DFT results

r²SCAN run on SnMg₄Se₂Te₃ in R3m (remark: without LO-TO splitting) finished: maximum zone-center phonon frequency (no LO-TO splitting) = 291 cm-1
GGA-PBEsol run on WZ AlAs (remark: without LO-TO splitting) finished: maximum zone-center phonon frequency (no LO-TO splitting) = 357 cm-1; vs observed: AlAs (zinc blende, F-43m): highest zone-centre phonon = 363 cm⁻¹ (Raman)
GFN1-xTB (tight binding) run on Ga₃InP₃Sb in R3m, +0.5% biaxial strain in the (0001) plane (remark: without LO-TO splitting) finished: maximum zone-center phonon frequency (no LO-TO splitting) = 353 cm-1
GGA-PBEsol run on CoV intermetallic in Pm3̄m (remark: without LO-TO splitting) finished: maximum zone-center phonon frequency (no LO-TO splitting) = 204 cm-1
rVV10 run on HfW₃Se₄Te₄ in Pmm2 (remark: without LO-TO splitting) finished: maximum zone-center phonon frequency (no LO-TO splitting) = 245 cm-1
PET-OMAD-S (machine-learned potential) run on gold copper vanadium selenide (AuCu₂VSe₄) in P4̄2m (remark: without LO-TO splitting) finished: maximum zone-center phonon frequency (no LO-TO splitting) = 324 cm-1
HSE run on In₂Sr₃O₅Se in P4/mmm (remark: without LO-TO splitting) finished: maximum zone-center phonon frequency (no LO-TO splitting) = 707 cm-1
HSE06+D3 run on NS in P2₁/c (remark: without LO-TO splitting) finished: maximum zone-center phonon frequency (no LO-TO splitting) = 1006 cm-1
GGA-PBEsol run on Al₂BP₂As in I4̄m2 (remark: without LO-TO splitting) finished: maximum zone-center phonon frequency (no LO-TO splitting) = 630 cm-1
r²SCAN run on hafnium indium nitride (Hf₂InN) in R3̄m (remark: doubtful: two programs disagree under PBEsol; without LO-TO splitting) finished: maximum zone-center phonon frequency (no LO-TO splitting) = 525 cm-1
GGA-PBEsol run on lanthanum silver gold silicide (La₂Ag₃AuSi₄) in C222, at 1.5 GPa (remark: without LO-TO splitting) finished: maximum zone-center phonon frequency (no LO-TO splitting) = 438 cm-1
SevenNet-0 (machine-learned potential) run on AlBaGeF in P4/nmm (remark: without LO-TO splitting) finished: maximum zone-center phonon frequency (no LO-TO splitting) = 266 cm-1
r²SCAN run on ordered InAs₀.₇₅Sb₀.₂₅ in P4̄m2 (remark: without LO-TO splitting) finished: maximum zone-center phonon frequency (no LO-TO splitting) = 216 cm-1
r²SCAN run on rubidium magnesium thallium fluoride (RbMgTlF₄) in I4mm, +2.4% biaxial strain in the (001) plane, other dimensions held (remark: without LO-TO splitting) finished: maximum zone-center phonon frequency (no LO-TO splitting) = 463 cm-1
MACE-MPA-0 (machine-learned potential) run on barium magnesium telluride (BaMg₃Te₄) in P4/mmm (remark: without LO-TO splitting) finished: maximum zone-center phonon frequency (no LO-TO splitting) = 268 cm-1
r²SCAN run on strontium thorium iodide (SrThI₆) in R3̄ (remark: without LO-TO splitting) finished: maximum zone-center phonon frequency (no LO-TO splitting) = 138 cm-1